Band gap: theory against experiment

### B1 CeN
| source | value | notes |
|---|---|---|
| experiment | 0 eV | a metal, no gap |
| DFT (r2SCAN) | 0.00 eV | calculated |
| hybrid DFT (HSE06) | 0.00 eV | calculated |
| DFT (PBEsol) | 0.00 eV | calculated |

### olivine-type Mg2GeSe4
| source | value | notes |
|---|---|---|
| experiment | 2.02 eV | orthorhombic, single crystal |
| DFT (r2SCAN) | 1.85 eV | calculated |
| PBE0 | 3.16 eV | calculated |
| DFT (PBEsol) | 1.37 eV | calculated |

### La2Ir3Ge5 (Ibam)
| source | value | notes |
|---|---|---|
| experiment | 0 eV | a metal, no gap |
| DFT (r2SCAN) | 0.00 eV | calculated |

### Eu3In2P4 (Pnnm)
| source | value | notes |
|---|---|---|
| experiment | 0.5 eV | approximate, from ln rho = Eg/2kT fit over 130-300 K, resistivity vs temperature |
| experiment | 0.45 eV | orthorhombic, 298 K |
| DFT (r2SCAN) | 0.00 eV | calculated |
| DFT (PBE) | 0.00 eV | calculated |
| DFT-LDA | 0.00 eV | calculated |